Crystal & Space group & System & Theory & Calculated energy band gap [eV] & measured \\
\hline
chalcopyrite CdGeP$_{2}$ & - & - & r2SCANh & 1.8 & band gap 1.72 eV (chalcopyrite) \\
H$_{4}$Mg$_{10}$O$_{18}$Si$_{3}$ & Pnn2, orthorhombic & - & r2SCAN0 & 8.6 & - \\
NaH3Se2O6 & P21/c & - & GGA-PBEsol & 4.3 & optical gap 4.9 eV (single crystal, 298 K, approximate value, optical absorption edge) \\
Mn$_{3}$O$_{4}$ & I4$_{1}$/amd, tetragonal & at the r2SCAN+U geometry & G0W0 from r2SCAN & 2.2 & - \\
chalcopyrite AgFeSe$_{2}$ & I$\bar{4}$2d, tetragonal & at the r²SCAN equilibrium geometry & G0W0 from r2SCAN & 1.3 & band gap 0.23 eV (chalcopyrite) \\
alpha-SrSiO3 & C2/c & - & PBE0 & 7.2 & - \\
β-GaLiO$_{2}$ & - & at the r²SCAN equilibrium geometry & CAM-B3LYP & 8.2 & band gap 5.6 eV (powder, optical band gap) \\
Cs2SO4 & Pnma & - & B3LYP & 6.9 & - \\